Calculated properties

According to SevenNet-l3i5 (machine-learned potential), Ru4Pd5 (I4/mmm) has a bulk modulus B$_0$ of 198 GPa.

At the rigid-ion Morse (force field) level, monoclinic Al$_2$BaO$_6$Zr (P2$_1$/c, no. 14) ((001) plane strained biaxially by -2.4%) shows a mean atomic volume of 13 Å3/atom.

According to r2SCAN, rhombohedral AlB$_2$Ga$_2$P$_5$ (R3m, no. 160) (ε_[0001] = +2%, uniaxial) has a calculated minimum vertical band gap of 1.134 eV.

According to revTPSS, tetragonal Li$_4$O$_5$W (I4, no. 79) has a calculated minimum vertical band gap of 3.567 eV. Measurements on Li4O5W (P-1) find a band gap of 4.12 eV (powder, UV-Vis diffuse reflectance).

According to HSE06, BaCa2GaO4F (I4/mcm) (-2% biaxial strain in the (001) plane) has a cell length a of 6.524 angstrom, a unit-cell parameter c of 11.26 angstrom, a volumetric mass density of 5.130 g/cm³, a mean nearest-neighbour (NN) spacing of 2.124 angstrom, a shortest Ba–neighbor distance in the first coordination shell of 2.803 angstrom and a maximum first-shell Ba–neighbour separation r$_{max}$ of 2.816 angstrom.

According to PBEsol, Fe5Pt6Mn (Cmmm) has a mean atomic volume of 14 Å3/atom.

According to SCAN0, Rb2CuAgHfTe4 (C222) (at 1 GPa) has a calculated band-gap energy of 2.8 eV.

According to MEAM (force field), orthorhombic Co$_2$Fe$_3$Ni$_2$ (Imm2, no. 44) has a frequency of the lowest Γ-point optical mode (negative values denote imaginary frequencies) of 31.38 cm^-1.